First-principles data

Ru2GeSi (P21), temperature: 300
functional: r2SCAN meta-GGA
lattice thermal conductivity in its best direction at 300 K by the Boltzmann equation in r2SCAN: 11.17 W/(m K)
mean lattice thermal conductivity with one isotope of each element at 300 K by the Boltzmann equation in r2SCAN: 11.31 W/(m K)
share of the heat-carrying phonons' scattering that is by four-phonon collisions at 300 K by the Boltzmann equation in r2SCAN: 3.0 %
free path beyond which half of the heat is carried at 300 K by the Boltzmann equation in r2SCAN: 54.5 nm
lattice thermal conductivity along a at 300 K by the Boltzmann equation in r2SCAN: 10.91 W/(m K)
lattice thermal conductivity along b at 300 K by the Boltzmann equation in r2SCAN: 11.06 W/(m K)

behierite (TaBO4), temperature: 300
functional: r2SCAN meta-GGA
lattice thermal conductivity in its best direction at 300 K by the Boltzmann equation in r2SCAN: 51.82 W/(m K)
mean lattice thermal conductivity with one isotope of each element at 300 K by the Boltzmann equation in r2SCAN: 46.12 W/(m K)
share of the heat-carrying phonons' scattering that is by four-phonon collisions at 300 K by the Boltzmann equation in r2SCAN: 2.5 %
free path beyond which half of the heat is carried at 300 K by the Boltzmann equation in r2SCAN: 188.5 nm
lattice thermal conductivity along a at 300 K by the Boltzmann equation in r2SCAN: 43.03 W/(m K)
lattice thermal conductivity along b at 300 K by the Boltzmann equation in r2SCAN: 43.03 W/(m K)

SiS2 (I-4), temperature: 300
functional: r2SCAN meta-GGA
lattice thermal conductivity in its best direction at 300 K by the Boltzmann equation in r2SCAN: 3.43 W/(m K)
mean lattice thermal conductivity with one isotope of each element at 300 K by the Boltzmann equation in r2SCAN: 1.76 W/(m K)
share of the heat-carrying phonons' scattering that is by four-phonon collisions at 300 K by the Boltzmann equation in r2SCAN: 21.9 %
free path beyond which half of the heat is carried at 300 K by the Boltzmann equation in r2SCAN: 8.6 nm
lattice thermal conductivity along a at 300 K by the Boltzmann equation in r2SCAN: 0.89 W/(m K)
lattice thermal conductivity along b at 300 K by the Boltzmann equation in r2SCAN: 0.89 W/(m K)

HfSnO4 (P2_1/c)
functional: r2SCAN meta-GGA
lattice thermal conductivity in its best direction at 300 K by the Boltzmann equation in r2SCAN: 12.39 W/(m K)

Be2GeO4 (I-4), temperature: 300
functional: r2SCAN meta-GGA
lattice thermal conductivity in its best direction at 300 K by the Boltzmann equation in r2SCAN: 59.06 W/(m K)
mean lattice thermal conductivity with one isotope of each element at 300 K by the Boltzmann equation in r2SCAN: 62.25 W/(m K)
share of the heat-carrying phonons' scattering that is by four-phonon collisions at 300 K by the Boltzmann equation in r2SCAN: 1.0 %
free path beyond which half of the heat is carried at 300 K by the Boltzmann equation in r2SCAN: 218.8 nm
lattice thermal conductivity along a at 300 K by the Boltzmann equation in r2SCAN: 59.06 W/(m K)
lattice thermal conductivity along b at 300 K by the Boltzmann equation in r2SCAN: 59.06 W/(m K)

ThAsH (P-6m2), temperature: 300
functional: r2SCAN meta-GGA
lattice thermal conductivity in its best direction at 300 K by the Boltzmann equation in r2SCAN: 26.17 W/(m K)
mean lattice thermal conductivity with one isotope of each element at 300 K by the Boltzmann equation in r2SCAN: 24.71 W/(m K)
share of the heat-carrying phonons' scattering that is by four-phonon collisions at 300 K by the Boltzmann equation in r2SCAN: 7.1 %
free path beyond which half of the heat is carried at 300 K by the Boltzmann equation in r2SCAN: 94.4 nm
lattice thermal conductivity along a at 300 K by the Boltzmann equation in r2SCAN: 26.17 W/(m K)
lattice thermal conductivity along b at 300 K by the Boltzmann equation in r2SCAN: 26.17 W/(m K)

AlCl3 (Fddd), temperature: 300
functional: r2SCAN meta-GGA
lattice thermal conductivity in its best direction at 300 K by the Boltzmann equation in r2SCAN: 5.22 W/(m K)
mean lattice thermal conductivity with one isotope of each element at 300 K by the Boltzmann equation in r2SCAN: 4.41 W/(m K)
share of the heat-carrying phonons' scattering that is by four-phonon collisions at 300 K by the Boltzmann equation in r2SCAN: 6.4 %
free path beyond which half of the heat is carried at 300 K by the Boltzmann equation in r2SCAN: 29.6 nm
lattice thermal conductivity along a at 300 K by the Boltzmann equation in r2SCAN: 2.87 W/(m K)
lattice thermal conductivity along b at 300 K by the Boltzmann equation in r2SCAN: 5.22 W/(m K)

PbThMo10Re2Se4S12 (P-1), temperature: 300
functional: r2SCAN meta-GGA
lattice thermal conductivity in its best direction at 300 K by the Boltzmann equation in r2SCAN: 1.61 W/(m K)
mean lattice thermal conductivity with one isotope of each element at 300 K by the Boltzmann equation in r2SCAN: 1.28 W/(m K)
share of the heat-carrying phonons' scattering that is by four-phonon collisions at 300 K by the Boltzmann equation in r2SCAN: 8.0 %
free path beyond which half of the heat is carried at 300 K by the Boltzmann equation in r2SCAN: 14.9 nm
lattice thermal conductivity along a at 300 K by the Boltzmann equation in r2SCAN: 1.38 W/(m K)
lattice thermal conductivity along b at 300 K by the Boltzmann equation in r2SCAN: 1.39 W/(m K)

sulvanite-type Cu3TaTe4, temperature: 300
functional: r2SCAN meta-GGA
lattice thermal conductivity in its best direction at 300 K by the Boltzmann equation in r2SCAN: 4.43 W/(m K)
mean lattice thermal conductivity with one isotope of each element at 300 K by the Boltzmann equation in r2SCAN: 4.49 W/(m K)
share of the heat-carrying phonons' scattering that is by four-phonon collisions at 300 K by the Boltzmann equation in r2SCAN: 8.1 %
free path beyond which half of the heat is carried at 300 K by the Boltzmann equation in r2SCAN: 70.4 nm
lattice thermal conductivity along a at 300 K by the Boltzmann equation in r2SCAN: 4.43 W/(m K)
lattice thermal conductivity along b at 300 K by the Boltzmann equation in r2SCAN: 4.43 W/(m K)

MgS (P4_2/mnm), temperature: 300
functional: r2SCAN meta-GGA
lattice thermal conductivity in its best direction at 300 K by the Boltzmann equation in r2SCAN: 25.97 W/(m K)
mean lattice thermal conductivity with one isotope of each element at 300 K by the Boltzmann equation in r2SCAN: 21.56 W/(m K)
share of the heat-carrying phonons' scattering that is by four-phonon collisions at 300 K by the Boltzmann equation in r2SCAN: 12.3 %
free path beyond which half of the heat is carried at 300 K by the Boltzmann equation in r2SCAN: 55.5 nm
lattice thermal conductivity along a at 300 K by the Boltzmann equation in r2SCAN: 18.25 W/(m K)
lattice thermal conductivity along b at 300 K by the Boltzmann equation in r2SCAN: 18.25 W/(m K)

calcite-type AlBO3, temperature: 300
functional: r2SCAN meta-GGA
lattice thermal conductivity in its best direction at 300 K by the Boltzmann equation in r2SCAN: 45.20 W/(m K)
mean lattice thermal conductivity with one isotope of each element at 300 K by the Boltzmann equation in r2SCAN: 44.93 W/(m K)
share of the heat-carrying phonons' scattering that is by four-phonon collisions at 300 K by the Boltzmann equation in r2SCAN: 3.3 %
free path beyond which half of the heat is carried at 300 K by the Boltzmann equation in r2SCAN: 36.5 nm
lattice thermal conductivity along a at 300 K by the Boltzmann equation in r2SCAN: 45.20 W/(m K)
lattice thermal conductivity along b at 300 K by the Boltzmann equation in r2SCAN: 45.20 W/(m K)

2H-LiTaSe2 (P6_3/mmc), temperature: 300
functional: r2SCAN+rVV10
lattice thermal conductivity in its best direction at 300 K by the Boltzmann equation in r2SCAN: 13.11 W/(m K)
mean lattice thermal conductivity with one isotope of each element at 300 K by the Boltzmann equation in r2SCAN: 10.42 W/(m K)
share of the heat-carrying phonons' scattering that is by four-phonon collisions at 300 K by the Boltzmann equation in r2SCAN: 7.7 %
free path beyond which half of the heat is carried at 300 K by the Boltzmann equation in r2SCAN: 36.5 nm
lattice thermal conductivity along a at 300 K by the Boltzmann equation in r2SCAN: 13.11 W/(m K)
lattice thermal conductivity along b at 300 K by the Boltzmann equation in r2SCAN: 13.11 W/(m K)

Cu2CdO4 (I4_1/a), temperature: 300
functional: r2SCAN meta-GGA
lattice thermal conductivity in its best direction at 300 K by the Boltzmann equation in r2SCAN: 10.58 W/(m K)
mean lattice thermal conductivity with one isotope of each element at 300 K by the Boltzmann equation in r2SCAN: 9.20 W/(m K)
share of the heat-carrying phonons' scattering that is by four-phonon collisions at 300 K by the Boltzmann equation in r2SCAN: 5.8 %
free path beyond which half of the heat is carried at 300 K by the Boltzmann equation in r2SCAN: 47.7 nm
lattice thermal conductivity along a at 300 K by the Boltzmann equation in r2SCAN: 8.34 W/(m K)
lattice thermal conductivity along b at 300 K by the Boltzmann equation in r2SCAN: 8.34 W/(m K)

Rb2MgHgCdTe4 (I222), temperature: 300
functional: r2SCAN+rVV10
lattice thermal conductivity in its best direction at 300 K by the Boltzmann equation in r2SCAN: 0.38 W/(m K)
mean lattice thermal conductivity with one isotope of each element at 300 K by the Boltzmann equation in r2SCAN: 0.35 W/(m K)
share of the heat-carrying phonons' scattering that is by four-phonon collisions at 300 K by the Boltzmann equation in r2SCAN: 13.7 %
free path beyond which half of the heat is carried at 300 K by the Boltzmann equation in r2SCAN: 15.7 nm
lattice thermal conductivity along a at 300 K by the Boltzmann equation in r2SCAN: 0.36 W/(m K)
lattice thermal conductivity along b at 300 K by the Boltzmann equation in r2SCAN: 0.38 W/(m K)

CsGaSi7Te12 (P1), temperature: 300
functional: r2SCAN meta-GGA
lattice thermal conductivity in its best direction at 300 K by the Boltzmann equation in r2SCAN: 0.15 W/(m K)
mean lattice thermal conductivity with one isotope of each element at 300 K by the Boltzmann equation in r2SCAN: 0.14 W/(m K)
share of the heat-carrying phonons' scattering that is by four-phonon collisions at 300 K by the Boltzmann equation in r2SCAN: 33.1 %
free path beyond which half of the heat is carried at 300 K by the Boltzmann equation in r2SCAN: 1.2 nm
lattice thermal conductivity along a at 300 K by the Boltzmann equation in r2SCAN: 0.14 W/(m K)
lattice thermal conductivity along b at 300 K by the Boltzmann equation in r2SCAN: 0.15 W/(m K)

2H-MoS2
functional: r2SCAN+rVV10
lattice thermal conductivity in its best direction at 300 K by the Boltzmann equation in r2SCAN: 100.12 W/(m K)
rise in the lattice thermal conductivity in r2SCAN with dispersion forces at 300 K with one isotope of each element: 19.7 %

MgAs2O6 (P-31m), temperature: 300, grain: 20
functional: r2SCAN meta-GGA
lattice thermal conductivity in its best direction at 300 K by the Boltzmann equation in r2SCAN: 24.77 W/(m K)
mean lattice thermal conductivity with one isotope of each element at 300 K by the Boltzmann equation in r2SCAN: 19.81 W/(m K)
share of the heat-carrying phonons' scattering that is by four-phonon collisions at 300 K by the Boltzmann equation in r2SCAN: 4.0 %
free path beyond which half of the heat is carried at 300 K by the Boltzmann equation in r2SCAN: 44.9 nm
lattice thermal conductivity along a at 300 K by the Boltzmann equation in r2SCAN: 24.77 W/(m K)
lattice thermal conductivity along b at 300 K by the Boltzmann equation in r2SCAN: 24.77 W/(m K)

HfSiO4 (I41/amd), temperature: 300, grain: 20
functional: r2SCAN meta-GGA
lattice thermal conductivity in its best direction at 300 K by the Boltzmann equation in r2SCAN: 22.18 W/(m K)
mean lattice thermal conductivity with one isotope of each element at 300 K by the Boltzmann equation in r2SCAN: 20.40 W/(m K)
share of the heat-carrying phonons' scattering that is by four-phonon collisions at 300 K by the Boltzmann equation in r2SCAN: 3.4 %
free path beyond which half of the heat is carried at 300 K by the Boltzmann equation in r2SCAN: 88.6 nm
lattice thermal conductivity along a at 300 K by the Boltzmann equation in r2SCAN: 19.31 W/(m K)
lattice thermal conductivity along b at 300 K by the Boltzmann equation in r2SCAN: 19.31 W/(m K)
measured: thermal conductivity 11 W/(m K) (polycrystal, 295 K)

ZnBeTe2 (P-4m2), temperature: 300
functional: r2SCAN meta-GGA
lattice thermal conductivity in its best direction at 300 K by the Boltzmann equation in r2SCAN: 21.30 W/(m K)
mean lattice thermal conductivity with one isotope of each element at 300 K by the Boltzmann equation in r2SCAN: 22.05 W/(m K)
share of the heat-carrying phonons' scattering that is by four-phonon collisions at 300 K by the Boltzmann equation in r2SCAN: 10.9 %
free path beyond which half of the heat is carried at 300 K by the Boltzmann equation in r2SCAN: 109.2 nm
lattice thermal conductivity along a at 300 K by the Boltzmann equation in r2SCAN: 21.30 W/(m K)
lattice thermal conductivity along b at 300 K by the Boltzmann equation in r2SCAN: 21.30 W/(m K)

ZrSn2O6 (Cmmm), temperature: 300
functional: r2SCAN meta-GGA
lattice thermal conductivity in its best direction at 300 K by the Boltzmann equation in r2SCAN: 32.67 W/(m K)
mean lattice thermal conductivity with one isotope of each element at 300 K by the Boltzmann equation in r2SCAN: 25.08 W/(m K)
share of the heat-carrying phonons' scattering that is by four-phonon collisions at 300 K by the Boltzmann equation in r2SCAN: 5.0 %
free path beyond which half of the heat is carried at 300 K by the Boltzmann equation in r2SCAN: 56.4 nm
lattice thermal conductivity along a at 300 K by the Boltzmann equation in r2SCAN: 19.80 W/(m K)
lattice thermal conductivity along b at 300 K by the Boltzmann equation in r2SCAN: 20.65 W/(m K)

B8 MgTe, temperature: 300
functional: r2SCAN meta-GGA
lattice thermal conductivity in its best direction at 300 K by the Boltzmann equation in r2SCAN: 3.30 W/(m K)
mean lattice thermal conductivity with one isotope of each element at 300 K by the Boltzmann equation in r2SCAN: 2.59 W/(m K)
share of the heat-carrying phonons' scattering that is by four-phonon collisions in r2SCAN at 300 K: 9 %
free path beyond which half of the heat is carried at 300 K by the Boltzmann equation in r2SCAN: 11.9 nm
lattice thermal conductivity along a at 300 K by the Boltzmann equation in r2SCAN: 2.18 W/(m K)
lattice thermal conductivity along b at 300 K by the Boltzmann equation in r2SCAN: 2.18 W/(m K)

Ag2Al2Te3S (C2)
functional: r2SCAN+rVV10
lattice thermal conductivity in its best direction at 300 K by the Boltzmann equation in r2SCAN: 1.06 W/(m K)

PtS2 (Fd-3m), temperature: 300
functional: r2SCAN meta-GGA
lattice thermal conductivity in its best direction at 300 K by the Boltzmann equation in r2SCAN: 41.52 W/(m K)
mean lattice thermal conductivity with one isotope of each element at 300 K by the Boltzmann equation in r2SCAN: 42.34 W/(m K)
share of the heat-carrying phonons' scattering that is by four-phonon collisions at 300 K by the Boltzmann equation in r2SCAN: 4.3 %
free path beyond which half of the heat is carried at 300 K by the Boltzmann equation in r2SCAN: 358.7 nm
lattice thermal conductivity along a at 300 K by the Boltzmann equation in r2SCAN: 41.52 W/(m K)
lattice thermal conductivity along b at 300 K by the Boltzmann equation in r2SCAN: 41.52 W/(m K)
measured: PtS2 (P-3m1): thermal conductivity 85.6 W/(m K) (film, 4 nm, in the basal plane, 295 K, optothermal Raman)

PbBe15O16 (P3), temperature: 300
functional: r2SCAN meta-GGA
lattice thermal conductivity in its best direction at 300 K by the Boltzmann equation in r2SCAN: 15.53 W/(m K)
mean lattice thermal conductivity with one isotope of each element at 300 K by the Boltzmann equation in r2SCAN: 12.12 W/(m K)
share of the heat-carrying phonons' scattering that is by four-phonon collisions at 300 K by the Boltzmann equation in r2SCAN: 6.5 %
free path beyond which half of the heat is carried at 300 K by the Boltzmann equation in r2SCAN: 15.5 nm
lattice thermal conductivity along a at 300 K by the Boltzmann equation in r2SCAN: 15.53 W/(m K)
lattice thermal conductivity along b at 300 K by the Boltzmann equation in r2SCAN: 15.53 W/(m K)

Cd4Mn8Se3S9 (P-4m2), temperature: 300
functional: r2SCAN meta-GGA
remark: without scattering by spins
lattice thermal conductivity in its best direction at 300 K by the Boltzmann equation in r2SCAN: 5.08 W/(m K)
mean lattice thermal conductivity with one isotope of each element at 300 K by the Boltzmann equation in r2SCAN: 4.34 W/(m K)
lattice thermal conductivity along a at 300 K by the Boltzmann equation in r2SCAN: 5.08 W/(m K)
lattice thermal conductivity along b at 300 K by the Boltzmann equation in r2SCAN: 5.08 W/(m K)
lattice thermal conductivity along c at 300 K by the Boltzmann equation in r2SCAN: 2.75 W/(m K)

Ag6Cd3Sb4Se9S3 (R3), temperature: 300
functional: r2SCAN meta-GGA
lattice thermal conductivity in its best direction at 300 K by the Boltzmann equation in r2SCAN: 0.36 W/(m K)
mean lattice thermal conductivity with one isotope of each element at 300 K by the Boltzmann equation in r2SCAN: 0.35 W/(m K)
share of the heat-carrying phonons' scattering that is by four-phonon collisions at 300 K by the Boltzmann equation in r2SCAN: 28.6 %
free path beyond which half of the heat is carried at 300 K by the Boltzmann equation in r2SCAN: 26.4 nm
lattice thermal conductivity along a at 300 K by the Boltzmann equation in r2SCAN: 0.36 W/(m K)
lattice thermal conductivity along b at 300 K by the Boltzmann equation in r2SCAN: 0.36 W/(m K)

CaLuCuZn3As4 (P3m1), temperature: 300
functional: r2SCAN meta-GGA
lattice thermal conductivity in its best direction at 300 K by the Boltzmann equation in r2SCAN: 3.37 W/(m K)
mean lattice thermal conductivity with one isotope of each element at 300 K by the Boltzmann equation in r2SCAN: 2.72 W/(m K)
share of the heat-carrying phonons' scattering that is by four-phonon collisions at 300 K by the Boltzmann equation in r2SCAN: 13.1 %
free path beyond which half of the heat is carried at 300 K by the Boltzmann equation in r2SCAN: 34.6 nm
lattice thermal conductivity along a at 300 K by the Boltzmann equation in r2SCAN: 3.37 W/(m K)
lattice thermal conductivity along b at 300 K by the Boltzmann equation in r2SCAN: 3.37 W/(m K)

CuP2 (P2_1/c), temperature: 300
functional: r2SCAN meta-GGA
lattice thermal conductivity in its best direction at 300 K by the Boltzmann equation in r2SCAN: 3.42 W/(m K)
mean lattice thermal conductivity with one isotope of each element at 300 K by the Boltzmann equation in r2SCAN: 2.86 W/(m K)
share of the heat-carrying phonons' scattering that is by four-phonon collisions at 300 K by the Boltzmann equation in r2SCAN: 21.0 %
free path beyond which half of the heat is carried at 300 K by the Boltzmann equation in r2SCAN: 58.8 nm
lattice thermal conductivity along a at 300 K by the Boltzmann equation in r2SCAN: 3.22 W/(m K)
lattice thermal conductivity along b at 300 K by the Boltzmann equation in r2SCAN: 2.59 W/(m K)
measured: thermal conductivity 4.66 W/(m K) (single crystal, in the basal plane, 300 K, less the electrons' part, steady-state comparative method)

PtGa2Te4 (I4/m), temperature: 300
functional: r2SCAN+rVV10
lattice thermal conductivity in its best direction at 300 K by the Boltzmann equation in r2SCAN: 7.45 W/(m K)
mean lattice thermal conductivity with one isotope of each element at 300 K by the Boltzmann equation in r2SCAN: 7.21 W/(m K)
share of the heat-carrying phonons' scattering that is by four-phonon collisions at 300 K by the Boltzmann equation in r2SCAN: 5.6 %
free path beyond which half of the heat is carried at 300 K by the Boltzmann equation in r2SCAN: 94.0 nm
lattice thermal conductivity along a at 300 K by the Boltzmann equation in r2SCAN: 7.45 W/(m K)
lattice thermal conductivity along b at 300 K by the Boltzmann equation in r2SCAN: 7.45 W/(m K)

CdGe6Te7 (R3m)
functional: r2SCAN+rVV10
lattice thermal conductivity in its best direction at 300 K by the Boltzmann equation in r2SCAN: 1.70 W/(m K)

Cd2ZnBe7Te10 (P1)
functional: r2SCAN+rVV10
lattice thermal conductivity in its best direction at 300 K by the Boltzmann equation in r2SCAN: 8.71 W/(m K)

scheelite-type PbWO4 (I41/a)
functional: r2SCAN meta-GGA
lattice thermal conductivity in its best direction at 300 K by the Boltzmann equation in r2SCAN: 1.48 W/(m K)